Computed values

[SevenNet-0 (machine-learned potential)] RhCo in P-3m1: bulk modulus B0 = 216 GPa
[PET-MAD-S 1.6 (machine-learned potential)] VZn2Al in P4/mmm, -3% biaxial strain in the (100) plane (remark: without LO-TO splitting): maximum zone-center phonon frequency (no LO-TO splitting) = 369 cm^-1
[PET-OMat-S (machine-learned potential)] Ba2TiSnO6 in P4/mmm, +0.5% biaxial strain in the (001) plane: E_strained − E_unstrained = 0.602 meV atom⁻¹, avg. in-plane stress (+ = tension) = 1.374 GPa
[SevenNet-0 (machine-learned potential)] Sc2BiAlO6 in R3: E_f = -2.77 eV/atom
[SevenNet-0 (machine-learned potential)] RuZrTiN3 in P3m1 (remark: without LO-TO splitting): maximum zone-center phonon frequency (no LO-TO splitting) = 543 cm^-1
[DFT-PBE] LaB2 in I4/mmm (remark: doubtful: the cell is unstable against strain in DFT): elastic constant C11 = 124.4 GPa, elastic constant C12 = 43.67 GPa, elastic constant C13 = 14.73 GPa, elastic constant C33 = 169.6 GPa, elastic constant C44 = -28.24 GPa
[DFT-PBEsol] V4CrN5 in I4/m: net magnetic moment μ = 0.06 μB per atom
[DFT-PBE] NiPt in I41/amd: electronic density of states near the Fermi level (within about 0.2 eV) = 1.428 states/eV per atom, mean Fermi velocity ⟨vF⟩ = 2.557 10⁵ m/s, electron spin polarization in an energy window around EF = -55.84 %, maximum site-projected spin moment = 0.705 μB, isotropically averaged Drude plasma energy = 5.223 eV, ωp (basal plane) = 5.481 eV; vs measured: Ni0.5Pt0.5 (alloy, Fm-3m): ordered moment 0.28 μB (for Ni, magnetic diffuse neutron scattering)
[WC] CdZnSSe in P3m1, uniaxial strain ε = -0.8% along [0001]: calculated band-gap energy = 0.59 eV; vs measured: Cd0.5Zn0.5S0.5Se0.5 (wurtzite, P63mc): band gap 2.45 eV (film, 300 K, optical transmission)
[DFT-PBEsol] VAl3O6 in R3 (remark: doubtful: it includes the strain energy of another functional's geometry): E_f = -2.87 eV/atom
[WC] vanadium(III) nitride (VN) in Fm-3m, using the NbN cell parameters: net magnetic moment μ = 0.44 μB per atom
[MACE-MPA-0 (machine-learned potential)] AgAu2Sn in Pmm2: mean atomic volume = 19.6 Å³/atom
[GFN1-xTB (tight binding)] willemite-II trisilicon tetranitride in I-43d, under biaxial strain of -0.5% in the (001) plane: calculated Eg (direct) = 4.861 eV; vs measured: unstrained Si3N4 (Fd-3m): band gap 5.05 eV
[PBE+D3(BJ)] WVS2Se2 in P3m1, under biaxial strain of -1% in the (0001) plane: mean atomic volume = 18.0 Å³/atom
[SevenNet-l3i5 (machine-learned potential)] SnSi3C2Ge2 in Cm, uniaxial strain ε = +2% along [001] (remark: doubtful: it relaxed to a cell whose proportions differ from the given one's by over 8%): mean atomic volume = 17.1 Å³/atom
[DFT-r2SCAN] Ti3VO8 in Cm, under biaxial strain of -3% in the (001) plane: first-shell V bond distance (max.) = 1.666 Å, ε⊥ (normal to the (001) plane) = 3.082 %
[PBE+D3(BJ)] Hf2I3Br3 in Pm (remark: doubtful): mean atomic volume = 33.3 Å³/atom
[r2SCAN+rVV10] moncheite (platinum ditelluride): mean atomic volume = 25.0 Å³/atom; vs measured: volume 24.43 Å³/atom (diffraction)
[DFT-PBE] Ge5SiN8 in Pm, uniaxial strain ε = +2% along [001]: E_strained − E_unstrained = 3.354 meV atom⁻¹, axial stress under uniaxial loading (tensile positive) = 4.488 GPa
[DFT-PBE] vacancy-ordered double perovskite cesium hexachlorotellurate(IV), uniaxially strained by -2.4% along [110], zero transverse strain: ⟨dNN⟩ = 2.820 Å, shortest bond length from Te to its first coordination sphere = 2.563 Å, first-shell Te bond distance (max.) = 2.566 Å
[DFT-HSE06] TaNb2AsO10 in Amm2: calculated band-gap energy = 4.43 eV
[PET-OMAD-S (machine-learned potential)] La5Sn3 in P63/mcm: mean atomic volume = 32.2 Å³/atom
[PW91] Sn3Ge in P-4m2, under biaxial strain of -0.8% in the (001) plane (remark: without LO-TO splitting): maximum zone-center phonon frequency (no LO-TO splitting) = 201 cm^-1
[Stillinger-Weber (force field)] Cd6ZnS7 in Cm, +2.25% shear deformation between [100] and [010]: E_strained − E_unstrained = 1.590 meV atom⁻¹, shearing stress = 0.946 GPa
[DFT-PBEsol] MgTaReZn in F-43m: electronic density of states near the Fermi level (within about 0.2 eV) = 0.491 states/eV per atom, mean Fermi velocity ⟨vF⟩ = 5.595 10⁵ m/s
[PBE0@PBE] W2Se3Te, atomically thin sheet (remark: doubtful): valence band maximum below the vacuum level = 5.70 eV
[DFT (LDA)] ferruccite (NaBF4) in Cmcm, +2.4% shear strain between [010] and [001]: electron effective mass = 0.61 m₀
[GLLB-SC] K6Si2O7 in P21/c: calculated band-gap energy = 7.92 eV
[AM05] SnSb7 in R3m: electronic density of states near the Fermi level (within about 0.2 eV) = 0.333 states/eV per atom
[DFT-PBEsol] YTaCl8 in P2 (remark: doubtful): hole effective mass mh* harmonically averaged over directions = 2.466 m₀
[vdW-DF-cx] GeBi2Sb2Te7 in P3m1 (remark: doubtful: it includes the strain energy of another functional's geometry): E_f = -0.17 eV/atom
[PET-OMAD-S (machine-learned potential)] VNbC2 in P4/mmm: E_f = -0.50 eV/atom